First-principles data

TM gives a Ti_Ta center in TaReSi (P31m, No. 157) (1 in 9) a density of states within about 0.4 eV of the Fermi energy of 0.540 states/eV per atom.
r²SCAN predicts that a neutral Mo-on-W antisite (next to 6 Nb and 2 W) in Nb3W3Mo2 (R-3m) (32-atom cell) has a density of states within about 0.4 eV of the Fermi energy of 0.535 states/eV per atom.
r²SCAN predicts that HfTiV₃Mo₂ (C2/m, No. 12) has a density of states within about 0.4 eV of the Fermi energy of 1.273 states/eV per atom and a formation energy referenced to the R-3m phases of Ti₂V₃Mo₂ and Hf₂V₃Mo₂ of 4.064 meV/atom.
rev-vdW-DF2 predicts that HfTi4C2N3 (R3m) has a density of states within about 0.4 eV of the Fermi energy of 0.338 states/eV per atom.
revTPSS predicts that Hf₂NbMn₃ (P4/mmm, No. 123) has a density of states within about 0.4 eV of the Fermi energy of 0.888 states/eV per atom, a spin polarisation of the electronic states near the Fermi level of -35.85 % and a max. atomic spin moment ms of 1.654 μB.
r2SCAN+SOC predicts that a Sb_Ta center in TaPd₂ (Immm, No. 71) (1 in 9) has a density of states within about 0.4 eV of the Fermi energy of 0.555 states/eV per atom.
GGA-PBEsol predicts that GeCu₂O₄ (Fddd, No. 70) (remark: not the ground state; doubtful: the moment doesn't fit the electron count, so bands are partly filled on this k-mesh) has a density of states within about 0.4 eV of the Fermi energy of 0.323 states/eV per atom, a spin polarisation of the electronic states near the Fermi level of -2.58 % and a max. atomic spin moment ms of 0.481 μB. Measurements on GeCu2O4 (I41/amd) find an ordered moment of 0.89 μB (for Cu, 2 K, neutron powder diffraction).
r²SCAN predicts that 1T-SiTe₂ has a density of states within about 0.4 eV of the Fermi energy of 0.387 states/eV per atom.
mBEEF predicts that V2MoAu (P4/mmm) has a density of states within about 0.4 eV of the Fermi energy of 1.063 states/eV per atom.
r²SCAN gives a Zn_Ag center (site 3 of 6) in Ag₂Cu (P3m1, No. 156) (1 in 24) a density of states within about 0.4 eV of the Fermi energy of 0.261 states/eV per atom.
HSE gives a Zr_Nb center in ordered Ta₀.₅Nb₀.₅W (P4/mmm, No. 123) (1 in 8) a density of states within about 0.4 eV of the Fermi energy of 0.704 states/eV per atom.
HSE12s gives a Ta_Ti center (site 2 of 2) in Zr₂Ti₃VC₆ (P4/mmm, No. 123) (1 in 12) a density of states within about 0.4 eV of the Fermi energy of 0.196 states/eV per atom.
HISS predicts that a V_Te× center (next to 1 Hf and 2 Nb) in a sheet of Hf₂NbTe₆ (27-atom cell) has a density of states within about 0.4 eV of the Fermi energy of 0.255 states/eV per atom.
optB88-vdW gives Ba₂CaPt₇Al₂ (C2/m, No. 12) a density of states within about 0.4 eV of the Fermi energy of 0.390 states/eV per atom.
GGA-PBEsol gives a Zr_Sc center (4-fold site) in Sc₈CS₄ (R-3m, No. 166) (12.5% Zr) a density of states within about 0.4 eV of the Fermi energy of 0.546 states/eV per atom.
HSE predicts that a Mg_Bi× center in Mg₂Pd₄AuBi (R-3m, No. 166) (32-atom cell) has a density of states within about 0.4 eV of the Fermi energy of 0.318 states/eV per atom.
EV93 gives TaFePt₂ (I4/mmm, No. 139) a density of states within about 0.4 eV of the Fermi energy of 0.576 states/eV per atom, a spin polarisation of the electronic states near the Fermi level of -48.20 % and a max. atomic spin moment ms of 2.565 μB.
HSE03 gives a Bᵢ× center in Zr₂Sn (I4/mcm, No. 140) (24-atom cell) a density of states within about 0.4 eV of the Fermi energy of 0.479 states/eV per atom.
r2SCAN+SOC gives SnGe₂ (Cmcm, No. 63) a density of states within about 0.4 eV of the Fermi energy of 0.170 states/eV per atom.
r2SCAN+D3(BJ)-ATM predicts that a Ga_As× center in Ga₄NP₂As (P3m1, No. 156) (32-atom cell) has a density of states within about 0.4 eV of the Fermi energy of 0.065 states/eV per atom.
GGA-PBEsol gives a V_Bi× center in Zr₆RuBi₂ (P31m, No. 157) (27-atom cell) a density of states within about 0.4 eV of the Fermi energy of 1.033 states/eV per atom.
HISS predicts that a W_Mo center in TiNbMo (P3m1, No. 156) (1 in 9) has a density of states within about 0.4 eV of the Fermi energy of 0.742 states/eV per atom.
AM05 predicts that VSi2 (P3212) has a density of states within about 0.4 eV of the Fermi energy of 0.471 states/eV per atom.
HSE12s predicts that a Cᵢ× center in Au₇AgGa₂Sb₂ (I4/mmm, No. 139) (24-atom cell) has a density of states within about 0.4 eV of the Fermi energy of 0.315 states/eV per atom.